TiNbC2 (#123); GGA-PBEsol; elastic constant C13: 111.5 GPa; elastic constant C33: 676.1 GPa; elastic constant C44: 190.7 GPa; Poisson's ratio (Hill average): 0.202; longitudinal speed of sound in a polycrystal: 9.510 km/s; transverse speed of sound in a polycrystal: 5.809 km/s
AlNbRu2 (#123); GGA-PBE; elastic constant C13: 144.4 GPa; elastic constant C33: 396.4 GPa; elastic constant C44: 99.50 GPa; Drude plasma energy (mean over directions): 3.764 eV; Drude plasma energy (in the basal plane): 4.269 eV; Drude plasma energy (along c): 2.461 eV
TiAlC2 (#123); rev-vdW-DF2; elastic constant C13: 126.1 GPa; elastic constant C33: 367.9 GPa; elastic constant C44: 86.51 GPa; Poisson's ratio (Hill average): 0.283; longitudinal speed of sound in a polycrystal: 9.420 km/s; transverse speed of sound in a polycrystal: 5.185 km/s
ZrTiPd2Sn2 (P-4m2); GGA-PBE; elastic constant C13: 90.10 GPa; elastic constant C33: 173.8 GPa; elastic constant C44: 57.73 GPa; Poisson's ratio (Hill average): 0.310; longitudinal speed of sound in a polycrystal: 4.889 km/s; transverse speed of sound in a polycrystal: 2.565 km/s
AuAlO2 (R-3m); DFT-LDA; elastic constant C13: 117.1 GPa; elastic constant C33: 552.1 GPa; elastic constant C44: 35.91 GPa; Poisson's ratio (Hill average): 0.330; longitudinal speed of sound in a polycrystal: 5.665 km/s; transverse speed of sound in a polycrystal: 2.854 km/s
WMoS2Se2 (P-6m2); rev-vdW-DF2; elastic constant C13: 11.29 GPa; elastic constant C33: 51.18 GPa; elastic constant C44: 16.91 GPa
Al4Bi2AsSb (#111); GGA-PBEsol; elastic constant C13: 38.84 GPa; elastic constant C33: 77.12 GPa; elastic constant C44: 34.75 GPa; Poisson's ratio (Hill average): 0.275; longitudinal speed of sound in a polycrystal: 4.114 km/s; transverse speed of sound in a polycrystal: 2.293 km/s
ordered Cd0.5Zn0.5Te (#156); GGA-PBEsol; elastic constant C13: 28.30 GPa; elastic constant C33: 86.81 GPa; elastic constant C44: 14.63 GPa; Poisson's ratio (Hill average): 0.327; longitudinal speed of sound in a polycrystal: 3.423 km/s; transverse speed of sound in a polycrystal: 1.737 km/s
Na6SbBi (P-6m2); r2SCAN meta-GGA; elastic constant C13: 3.99 GPa; elastic constant C33: 48.10 GPa; elastic constant C44: 8.85 GPa; Poisson's ratio (Hill average): 0.229; longitudinal speed of sound in a polycrystal: 3.403 km/s; transverse speed of sound in a polycrystal: 2.017 km/s
CuO (#131); RPBE; elastic constant C13: 104.1 GPa; elastic constant C33: 306.9 GPa; elastic constant C44: 9.62 GPa; Poisson's ratio (Hill average): 0.423; longitudinal speed of sound in a polycrystal: 5.291 km/s; transverse speed of sound in a polycrystal: 1.933 km/s [experiment: CuO (C2/c): Poisson's ratio = 0.31 (polycrystal, measured elastic data extrapolated to full density)]
NaAu3Se2 (P-3m1); PBEsol+D3(BJ); elastic constant C13: 24.21 GPa; elastic constant C33: 38.27 GPa; elastic constant C44: 19.77 GPa; Poisson's ratio (Hill average): 0.374; longitudinal speed of sound in a polycrystal: 2.278 km/s; transverse speed of sound in a polycrystal: 1.021 km/s
ordered In0.5Ga0.5Se (#160); PBEsol+D3(BJ); elastic constant C13: 18.22 GPa; elastic constant C33: 51.58 GPa; elastic constant C44: 16.35 GPa
IrPtAgAl (P4mm); GGA-PBE; elastic constant C13: 145.1 GPa; elastic constant C33: 171.4 GPa; elastic constant C44: 65.39 GPa; Drude plasma energy (mean over directions): 5.585 eV; Drude plasma energy (in the basal plane): 6.095 eV; Drude plasma energy (along c): 4.390 eV
BSbO4 (I41/amd); GGA-PBEsol; elastic constant C13: 161.1 GPa; elastic constant C33: 588.2 GPa; elastic constant C44: 135.8 GPa; Poisson's ratio (Hill average): 0.262; longitudinal speed of sound in a polycrystal: 8.180 km/s; transverse speed of sound in a polycrystal: 4.646 km/s
YScGaN3 (P3m1); GGA-PBEsol; elastic constant C13: 100.2 GPa; elastic constant C33: 378.5 GPa; elastic constant C44: 80.00 GPa; Poisson's ratio (Hill average): 0.317; longitudinal speed of sound in a polycrystal: 7.187 km/s; transverse speed of sound in a polycrystal: 3.718 km/s
wurtzite BP (P63mc); GGA-PBEsol; elastic constant C13: 27.57 GPa; elastic constant C33: 465.4 GPa; elastic constant C44: 133.8 GPa; Poisson's ratio (Hill average): 0.135; Vickers hardness (empirical estimate): 24.77 GPa; longitudinal speed of sound in a polycrystal: 11.37 km/s [experiment: BP (F-43m): Poisson's ratio = 0.19; BP (sphalerite, F-43m): microindentation hardness = 32 GPa (100 g load)]
delta-WN (P-6m2); GGA-PBE; elastic constant C13: 262.9 GPa; elastic constant C33: 693.4 GPa; elastic constant C44: 108.6 GPa; Poisson's ratio (Hill average): 0.311; longitudinal speed of sound in a polycrystal: 6.134 km/s; transverse speed of sound in a polycrystal: 3.212 km/s
Pt2CuAl (I-4m2); GGA-PBEsol; elastic constant C13: 182.2 GPa; elastic constant C33: 286.5 GPa; elastic constant C44: 41.92 GPa; Drude plasma energy (along c): 7.274 eV; resistivity times mean free path, ρλ (mean over directions): 10.55 10⁻¹⁶ Ω m²; resistivity times mean free path, ρλ (in the basal plane): 15.07 10⁻¹⁶ Ω m²
PbZnSSe (#123); GGA-PBEsol; elastic constant C13: 30.81 GPa; elastic constant C33: 151.8 GPa; elastic constant C44: 21.73 GPa; Poisson's ratio (Hill average): 0.298; longitudinal speed of sound in a polycrystal: 3.815 km/s; transverse speed of sound in a polycrystal: 2.046 km/s
B2NP (#156); RPBE; elastic constant C13: 48.28 GPa; elastic constant C33: 629.6 GPa; elastic constant C44: 164.4 GPa
HfSiC2 (#156); GGA-PBEsol; elastic constant C13: 105.9 GPa; elastic constant C33: 374.8 GPa; elastic constant C44: 8.22 GPa; Poisson's ratio (Hill average): 0.388
ordered SrBr0.5I1.5 (#156); PBE+D3(BJ); elastic constant C13: 8.84 GPa; elastic constant C33: 15.27 GPa; elastic constant C44: 5.65 GPa; Poisson's ratio (Hill average): 0.293
Ga3PAs2 (#119); GGA-PBE; elastic constant C13: 44.89 GPa; elastic constant C33: 107.0 GPa; elastic constant C44: 54.96 GPa; Poisson's ratio (Hill average): 0.227; Vickers hardness (empirical estimate): 6.636 GPa; longitudinal speed of sound in a polycrystal: 5.116 km/s
Al3P2As (#156); DFT-LDA; elastic constant C13: 45.27 GPa; elastic constant C33: 163.0 GPa; elastic constant C44: 39.44 GPa